As measured, CsTmP4O12·6H2O (C2/c) has a volume of 11.15 Å³/atom (diffraction). CsTmP4O12·6H2O (space group No. 15) was studied in r²SCAN, where its volume equals 11 Å³ per atom.
YMg4Ag2 (space group No. 136) was studied in r²SCAN, where its absorption of a small sphere in water (400 to 700 nm) equals 20 μm²/μm³ and its absorption of a small sphere in water (700 to 1350 nm) equals 3.8 μm²/μm³.
Fr2EuF4 (space group I4/mmm) was studied in r²SCAN, where its site moments (Eu) equals 6.68 μB.
Within r²SCAN+U, Mn5SnO8 (space group No. 5) is found to have a mean Bader basin volume (Mn) of 9.4 Å³, a mean Bader basin volume (Sn) of 13.5 Å³ and a mean Bader basin volume (O) of 13.2 Å³.